Simulation summary

rhombohedral PbCdSTe (R3m, No. 160), same cell size and shape as CdHgSTe / hybrid DFT (HSE06) / calculated minimum direct energy gap: 2.400 eV
hexagonal SiSn (P6$_3$mc, No. 186) / DFT (PBEsol) / calculated minimum direct energy gap: 0.323 eV
Al3InAs4 (P-43m), +0.5% uniaxial strain along [110] / HSE06@PBE / calculated minimum direct energy gap: 1.851 eV
tetragonal Ti$_2$ZrBa$_3$O$_9$ (P4mm, No. 99), at a pressure of 5 GPa / PBE0 / calculated minimum direct energy gap: 4.099 eV
tetragonal Pb$_2$LiCsCl$_6$ (P4/mmm, No. 123), at a pressure of 1.5 GPa / DFT (PBE) / calculated minimum direct energy gap: 2.137 eV
cubic tungstic oxide (WO$_3$) (Pm$\bar{3}$m, No. 221) / GW (G₀W₀@LDA) / calculated minimum direct energy gap: 2.392 eV [observed: WO3 (P21/c): smallest direct gap = 3.5 eV (direct optical gap, photoelectrochemical)]
molybdic oxide (MoO$_3$), 2D form / HSE06@PBE / calculated minimum direct energy gap: 4.165 eV
Hf4S5TeSe2 (Cm) / SCAN / calculated minimum direct energy gap: 0.284 eV
trigonal Al$_2$GaAsSb$_2$ (P3m1, No. 156), -0.75% (0001) biaxial strain / B3PW91 / calculated minimum direct energy gap: 1.110 eV
rhombohedral Al$_7$P$_2$As$_5$ (R3m, No. 160), +1% (0001) biaxial strain, out-of-plane dimension fixed / DFT (PBE) / calculated minimum direct energy gap: 1.827 eV
β-trisilicon tetranitride, initial structure: P63 / DFT (r2SCAN) / calculated minimum direct energy gap: 5.204 eV [observed: Si3N4 (cubic spinel, Fd-3m): band gap = 4.8 eV (powder, soft X-ray absorption and emission spectroscopy)]
caesium silver indium chloride double perovskite, +4.5% (001) biaxial strain / PBE0@PBE / calculated minimum direct energy gap: 3.005 eV
SrCaTi2O6 (Cmcm) / PBE0 / calculated minimum direct energy gap: 4.219 eV
monoclinic arsenic(III) selenide (As$_2$Se$_3$) (C2/m, No. 12), same cell size and shape as As$_2$Te$_3$ / hybrid DFT (HSE06) / calculated minimum direct energy gap: 0.880 eV [observed: unstrained As2Se3 (phase not stated): smallest direct gap = 2.0 eV (single crystal, 300 K, optical absorption)]
rhombohedral AlIn$_5$N$_6$ (R3, No. 146), -3.6% (0001) biaxial strain / HSE06@PBE / calculated minimum direct energy gap: 1.058 eV
monoclinic PdPtF$_8$ (C2, No. 5) / DFT (PBEsol) / calculated minimum direct energy gap: 0.737 eV
orthorhombic SnOsO (Pmn2$_1$, No. 31), +2.4% (001) biaxial strain / DFT (r2SCAN) / calculated minimum direct energy gap: 0.895 eV
rhombohedral PbCdTe$_2$ (R3m, No. 160) / DFT (PBEsol) / calculated minimum direct energy gap: 1.324 eV
monoclinic GeHfO$_4$ (P2$_1$/m, No. 11), +3% strain applied along the [100] axis / DFT (PBEsol) / calculated minimum direct energy gap: 4.194 eV
orthorhombic ZrHf$_3$O$_8$ (Pmm2, No. 25), -0.8% (100) biaxial strain / DFT (PBEsol) / calculated minimum direct energy gap: 4.421 eV
layered perovskite Ta$_2$SrLi$_2$O$_7$ (I4/mmm, No. 139), +2.4% (001) biaxial strain, out-of-plane dimension fixed / HSE03 / calculated minimum direct energy gap: 3.805 eV [observed: Ta2SrLi2O7 (Cmcm): optical gap = 3.9 eV (roughly, at an unstated temperature, by diffuse reflectance, on a powder)]
trigonal GaInScN$_3$ (P3m1, No. 156) / PBE0 / calculated minimum direct energy gap: 3.502 eV
rock-salt indium(III) nitride (Fm$\bar{3}$m, No. 225) / AM05+SOC (remark: doubtful: the gap is so narrow that the bands may be crossed or inverted) / calculated minimum direct energy gap: 0.921 eV [observed: InN (P63mc): band gap = 0.7 eV (300 K, direct)]
SnCO4 (C2/m) / DFT (PBEsol) / calculated minimum direct energy gap: 1.405 eV